Simulation summary

compound	space group	system	expt.	theory	remark	result
Ni2KSe2	No. 139	-	-	linear response in PBEsol	-	electron-phonon mass enhancement parameter λ 0.83
Sn3Ge2O10	P21/c	-	-	r²SCAN	-	E_f -1.80 eV per atom
CuIrPrGe2	No. 129	-	-	GGA-PBE	-	V/N 18.8 Å3/atom
Tl2HgTe4	I-4	-	-	HSE	-	calculated bandgap energy 0.43 eV
inverse tetragonal Heusler SnPtMn2	-	-	-	r²SCAN	-	maximum magnetic moment on an individual atom 3.98 μ_B; saturation magnetisation μ_0M_s 0.00 T; absolute spin polarisation at the Fermi level 9 %; ferromagnetic stabilization energy relative to the lowest competing magnetic order -188 meV per magnetic atom
Li2BaMg	Fm-3m	-	-	r²SCAN	-	V/N 32.1 Å3/atom
Mn(HCO2)2	No. 14	-	-	r²SCAN+U+rVV10	-	net spin moment 0.00 μ_B/atom
Ni3LiO4	No. 71	-	-	r²SCAN	the magnetic order is undecided	maximum magnetic moment on an individual atom 1.57 μ_B; saturation magnetisation μ_0M_s 0.01 T; absolute spin polarisation at the Fermi level 46 %; ferromagnetic stabilization energy relative to the lowest competing magnetic order -90 meV per magnetic atom
Cs3(OH)3·2H2O	Imm2	-	-	r²SCAN+rVV10	-	V/N 13.5 Å3/atom
SrIn2	P63/mmc	-	-	r²SCAN	-	bulk modulus 39 GPa
B2 RuTa	No. 221	treated as non-magnetic	RuTa (L1_0, P4/mmm): density 14.83 g/cm³	r²SCAN	-	ρ 14.92 g/cc; cohesive energy of the solid 7.44 eV per atom; electronic density of states at the Fermi level N(EF) 1.62 per eV per atom
VC	No. 194	-	VC (Fm-3m): volume 9.14 Å³/atom (diffraction)	GGA-PBE	-	V/N 9.1 Å3/atom